{"formula": "WUO6", "sg": "P4", "xc": "r2SCAN+U", "E_f [eV/atom]": -2.74}
{"formula": "Ti4PtN3", "sg": "P6_3/mmc", "xc": "r²SCAN", "shear modulus [GPa]": 134, "modulus of elasticity [GPa]": 343}
{"formula": "stannite Cu2CdSiTe4", "sg": "I-42m", "case": "temperature: 300", "xc": "Boltzmann equation in r2SCAN", "Tr(κ_L)/3 at room temperature from DFT (r2SCAN) and the Boltzmann transport equation [W/(m·K)]": 4.87, "κ_lat along the lowest-conductivity axis (T = 300 K, BTE, r²SCAN) [W/(m·K)]": 4.23, "highest-to-lowest directional ratio of lattice thermal conductivity κ_l at room temperature obtained by solving the BTE with r2SCAN force constants": 1.23, "average phonon linewidth-to-frequency ratio at room temperature from the Boltzmann transport equation with r2SCAN [%]": 1.50, "Wigner coherence term as a fraction of the total lattice thermal conductivity at room temperature (r2SCAN, Boltzmann transport) [%]": 1.91}
{"formula": "ordered Cs0.5Li0.5GaSBr2", "sg": "P1", "xc": "HSE", "E_f [eV/atom]": -1.27}
{"formula": "ordered PtSnSe0.5S0.5", "sg": "P2_1", "xc": "r²SCAN", "theoretical band gap [eV]": 0.53}
{"formula": "Hf2YN3", "sg": "I4/mmm", "xc": "r²SCAN", "theoretical band gap [eV]": 0.00}
{"formula": "Ca2Sr", "sg": "Immm", "xc": "r²SCAN", "V/N [Å³ per atom]": 47.3}
{"formula": "ordered Na0.5Li0.5C6", "sg": "Immm", "xc": "r²SCAN", "E_f [eV/atom]": 0.00}
{"formula": "Th4P3", "sg": "Pm-3m", "xc": "r²SCAN", "net magnetic moment μ [μB per atom]": 0.00}
{"formula": "AlB4P4N", "sg": "R3m", "xc": "HSE", "theoretical lowest direct bandgap [eV]": 2.83}
{"formula": "NaTi2Cl9", "sg": "P63/m", "xc": "r2SCAN+U+rVV10", "bulk elastic modulus [GPa]": 17}
{"formula": "Be2PtMg", "sg": "Cmcm", "xc": "GGA-PBEsol", "E_f [eV/atom]": -0.38}
{"formula": "WVO4", "sg": "P-1", "xc": "r2SCAN+U", "maximum local magnetic moment [μ_B]": 1.53, "μ_0M_s [T]": 0.00, "E(lowest non-FM order) − E(FM) [meV per magnetic atom]": -5}
{"formula": "AuAgSiSe3", "sg": "P2_1/c", "xc": "r2SCAN+rVV10", "shear modulus [GPa]": 8, "modulus of elasticity [GPa]": 21}
{"formula": "Li2Zr3N4", "sg": "P63/mmc", "xc": "r²SCAN", "crystal density [g/cm³]": 5.78, "decomposition energy (negative if stable) [meV atom⁻¹]": -7, "cohesive energy per atom [eV/atom]": 5.98, "D(E_F) [per eV per atom]": 0.06}
{"formula": "Sn4AlCsGe(112) surface", "sg": "I-4m2", "xc": "r²SCAN", "workfunction [eV]": 3.89}
{"formula": "Lu3B5O12", "sg": "Pmna", "xc": "HSE", "theoretical band gap [eV]": 7.17}
{"formula": "BiBaRb", "sg": "P-62m", "case": "temperature: 300", "xc": "Boltzmann equation in PET-MAD, on a structure that the potential relaxed and DFT didn't", "coherence fraction κ_C/κ_L at room temperature (MLIP, BTE) [%]": 15.51, "4ph share of the total scattering rate of heat-carrying phonons at room temperature (phonon BTE with an ML potential) [%]": 13.7, "Λ at κ_cum/κ_L = 0.5 (MLP-based phonon BTE, 300 K) [nm]": 9.5, "MLIP lattice thermal conductivity in the a direction at room temperature from the phonon BTE [W/(m·K)]": 0.49, "MLIP-based phonon thermal conductivity in the b direction at room temperature from Boltzmann transport theory [W/(m·K)]": 0.49, "lattice thermal conductivity κ_L in the c direction at room temperature from the phonon BTE with a machine learning interatomic potential [W/(m·K)]": 0.53}
{"formula": "half-Heusler IrNbGe", "xc": "r2SCAN with spin-orbit coupling", "E_inv (r2SCAN, negative for inverted bands) [eV]": 1.65}
{"formula": "CaNaBr3Cl2", "sg": "Pnma", "xc": "r²SCAN", "E_f [eV/atom]": -1.64}
{"formula": "SrB4S7", "sg": "Pmn2_1", "xc": "r²SCAN", "net magnetic moment μ [μB per atom]": 0.00}
{"formula": "2H-WS2", "sg": "P63/mmc", "xc": "r2SCAN+rVV10, at 300 K with vibrations", "equilibrium volume at room temperature (r2SCAN + phonons) [Å³ per atom]": 18.47, "observed": "volume 17.68 Å³/atom (diffraction)"}
{"formula": "MgPb4SeS4", "sg": "P3m1", "xc": "r2SCAN+rVV10", "crystal density [g/cm³]": 6.59, "decomposition energy (negative if stable) [meV atom⁻¹]": 59, "cohesive energy per atom [eV/atom]": 3.74}
{"formula": "SnPbCuRh2Zr2Li", "sg": "R3m", "case": "temperature: 600, bands: hse06, carriers: holes, doping: 19", "xc": "derived from AMSET without the carriers' screening of phonons (r2SCAN's bands fitted to HSE06's, with spin-orbit coupling), and from the phonons' Boltzmann equation (r2SCAN+rVV10)", "maximum p-type thermoelectric figure of merit at 600 K (κ_L scaled from 300 K)": 2.69}
{"formula": "TiFeBiPbO6", "sg": "R3", "xc": "r2SCAN+U", "maximum local magnetic moment [μ_B]": 3.96, "μ_0M_s [T]": 0.00, "E(lowest non-FM order) − E(FM) [meV per magnetic atom]": -13}
{"formula": "Cs6O", "sg": "I4/mmm", "xc": "r²SCAN", "width of the transparency window above the lowest plasmon [eV]": 9.51, "energy width of the hyperbolic regime [eV]": 0.00, "C*_ab": 52, "color coordinate L*": 56, "a*": 8, "b* value": 51}
{"formula": "Be3CoV3B2", "sg": "P-62m", "xc": "isotropic Eliashberg theory in PBEsol", "superconducting transition temperature from isotropic Eliashberg theory [K]": 3.7}
{"formula": "L12 PdNi3", "xc": "r²SCAN", "E_f [eV/atom]": 0.04}
{"formula": "AlZn2AgO4(112) surface", "sg": "I-42m", "xc": "r²SCAN", "E_surf [J m-2]": 1.19}
{"formula": "Sn2PbS6", "sg": "P-31m", "xc": "HSE06+D3", "E_f [eV/atom]": -0.34}
{"formula": "Al3SiCN3(010) surface", "sg": "Pmn2_1", "xc": "r²SCAN", "E_surf [J m-2]": 2.01}
{"formula": "InGeAsS", "sg": "R3m", "xc": "r²SCAN", "shear modulus [GPa]": 16, "modulus of elasticity [GPa]": 39}